{"compound": "Hf₂RuTiO₈", "space_group": "C222", "method": "PBEsol", "volume [Å^3/atom]": 13}
{"compound": "SnPtSe₄", "system": "sheet, biaxially strained in plane by +2.4%", "method": "PET-OMat-S (machine-learned potential)", "strain energy [meV atom⁻¹]": 11.64, "average in-plane stress σ2D (+ tensile, − compressive) [N/m]": 1.765}
{"compound": "Pb4Cd4S7Se", "space_group": "Cm", "method": "PET-OMat-S (machine-learned potential)", "volume [Å^3/atom]": 30}
{"compound": "laffittite (AgHgAsS₃)", "method": "PBE0@PBE", "computed smallest direct gap [eV]": 2.910, "lab value": "band gap = 1.9 eV (powder)"}
{"compound": "ordered In₀.₅Ga₀.₅O", "space_group": "P4mm", "method": "r2SCAN+D4", "DOS within ~0.2 eV of EF [states/eV per atom]": 0.397, "⟨vF⟩ [10⁵ m/s]": 2.982}
{"compound": "YSc₂InN₄", "space_group": "Pmmm", "system": "biaxially strained by +3% in the (100) plane", "method": "PBEsol", "hole conductivity effective mass (directional harmonic mean) [m0]": 0.554, "⟨σ∥⟩ (tension positive) [GPa]": 11.17}
{"compound": "H2TaBiS6", "space_group": "R3", "method": "LDA", "ΔHf [eV per atom]": -0.4}
{"compound": "Ca₃Zr₃Sn₂C₂", "space_group": "P4̄m2", "system": "biaxially strained by +1% in the (100) plane", "method": "SCAN", "DOS within ~0.2 eV of EF [states/eV per atom]": 0.500}